Q: What does PBE give for Al substituting for Ti in ZnTiO3 [Pna21] (1 in 8)?
A: The cell parameter a is 5.290 Å, the b-axis lattice constant is 5.080 Å, the unit-cell edge length c is 7.617 Å, the mean distance between the dopant and its 6 nearest neighbours is 1.953 Å and the relative change in volume per atom is -1.945 %.

Q: What does LDA give for the neutral nitrogen vacancy (VN) in willemite-II silicon nitride (supercell of 28 atoms)?
A: The total spin moment per cell is 0.999 Bohr magnetons and the maximum atom-resolved spin moment is 0.199 Bohr magnetons.

Q: What does r2SCAN+rVV10 give for a (11-20)-oriented trigonal GaAlN2 surface [P3m1, no. 156] (4.8-Å-thick slab) (remark: doubtful: it includes the strain energy of another functional's geometry)?
A: The surface formation energy is 2.47 J/m2.

Q: What does MACE-MPA-0+D3(BJ) (machine-learned potential) give for the (11-20) surface of InGa4P3As2 [R3m] (6.0 Å film)?
A: The surface formation energy is 0.82 J/m2.

Q: What does r2SCAN give for zinc on the silicon site (ZnSi) in rhombohedral Ba3Al3SiGe2 [R32, no. 155] (substituted fraction x = 1/4) (remark: doubtful: it includes the strain energy of another functional's geometry)?
A: The energy of substitution is 0.48 eV.

Task: estimate the PET-OMAD-S (machine-learned potential) result for orthorhombic Ti3MoN2 [Imm2, no. 44].
Answer: bulk elastic modulus 192 GPa

Task: estimate the HSE06@PBE result for a neutral O interstitial in GeSe2 [I-42d] (24-atom cell).
Answer: calculated largest spacing between adjacent energy levels near the Fermi level 2.379 eV and calculated energy of the lowest unoccupied state relative to the highest occupied state 2.379 eV
Measurements on undoped GeSe2 (P21/c) find a band gap of 2.74 eV (at an unstated temperature).

Task: estimate the r2SCAN result for tetragonal ZrTiN2 [P4/mmm, no. 123].
Answer: density of states N(E) averaged over approximately EF ± 0.4 eV 0.403 states/eV per atom